DFT results

| Compound | Space group | Case | Functional | Remark | Result | experimental value |
|---|---|---|---|---|---|---|
| F5 Nb1 | No. 12 | - | BEEF-vdW | - | energy of formation -3.20 eV/atom | formation enthalpy -1810 kJ/mol (298 K) |
| montebrasite (LiAl(PO4)(OH)) | - | - | HSE | of the electrons alone, at long wavelengths | refractive index 1.61; birefringence 0.0293 | refractive index 1.629 (at 589 nm, middle principal value) |
| Sr2Si5N8 | Pmn21 | on the r2SCAN structure | HISS | - | calculated least direct gap 5.15 eV | optical gap 4.4 eV (approximate, reflection spectrum) |
| As1 Cs3 Nb2 Se11 | No. 9 | after r2SCAN+rVV10 structural relaxation | r2SCANh | - | calculated least direct gap 2.06 eV | - |
| Cd2 O7 Re2 | No. 227 | - | r2SCANh | - | spin moment of Re 0.97 μB | - |
| chalcopyrite CuFeS2 | - | - | r2SCAN+rVV10 | the highest of several in any direction; with PBEsol+U's ε∞ | LO phonon at Γ 390 cm⁻¹ | - |
| rock-salt KH | - | - | BLYP | - | volume 23.8 Å³/atom | volume 23.15 Å³/atom (diffraction) |
| Cs2 Hg1 S8 Sn3 | No. 19 | after r2SCAN+rVV10 structural relaxation | r2SCAN0 | - | calculated band gap 3.51 eV | band gap 2.72 eV (orthorhombic) |
| L12 ScRh3 | - | - | GGA-PBEsol | - | lattice constant a 3.872 Å | a = 3.903 Å (polycrystal) |
| Rb1 Sb1 | No. 19 | - | RPBE | - | energy of formation -0.44 eV/atom | formation enthalpy -100 kJ/mol, or -0.5182 eV/atom (298.15 K, National Bureau of Standards selected value) |
| C14 GdRu2 | - | - | revPBE+D3 | - | lattice constant a 5.210 Å; lattice constant c 8.816 Å | a = 5.276, c = 8.904 Å (MgZn2 type (C14)) |
| K2 O5 Si2 | No. 9 | - | MACE-MPA-0 (a learned potential that was trained on PBE), at its own relaxed structure and not DFT's | - | volume 16.1 Å³/atom | volume 15.15 Å³/atom (150 K, diffraction) |